DFT results

[PET-OMAD-S (machine-learned potential)] ruthenium monoboride in I4₁md: volume = 10.0 Å³ per atom
[MACE-MPA-0 (machine-learned potential)] Zr₃PdHg₄ in I4/mmm: volume = 20.8 Å³ per atom
[MACE-MPA-0 (machine-learned potential)] PtPdTe₄ in C2/m: volume = 25.8 Å³ per atom
[DFT-r2SCAN] MgY₂Pd₃ in P4/mmm: volume = 19.6 Å³ per atom
[DFT-PBEsol] MnFe3Co10 in Pm (remark: doubtful): volume = 10.3 Å³ per atom
[DFT-PBEsol] ScZrAl in I4mm: volume = 20.3 Å³ per atom
[DFT-r2SCAN] Ca3VN3 in Cmcm: volume = 15.8 Å³ per atom; vs experimental value: volume 16.02 Å³/atom (diffraction)
[SCAN+rVV10] HgGaTeI in P3m1: volume = 33.0 Å³ per atom
[SevenNet-0 (machine-learned potential)] Ta2RuAl3 in P63/mmc: volume = 15.6 Å³ per atom
[PBE0] In3AlGa2As3Sb3 in P31m: volume = 28.5 Å³ per atom
[DFT-PBEsol] vanadium sesquisulfide in R3̄c: volume = 15.0 Å³ per atom
[DFT-r2SCAN] Mn₃CoNi₄Al₈ in I4/mmm (remark: doubtful): volume = 12.4 Å³ per atom
[DFT-r2SCAN] YZnNiGe₂ in I4̄m2: volume = 16.8 Å³ per atom
[DFT-HSE06] K₂PdH₃Br in Amm2: volume = 19.9 Å³ per atom
[r2SCAN+D4] RbK₂Bi in P6̄m2: volume = 46.8 Å³ per atom
[mBEEF] LaCoPbGeSi in Imm2: volume = 20.1 Å³ per atom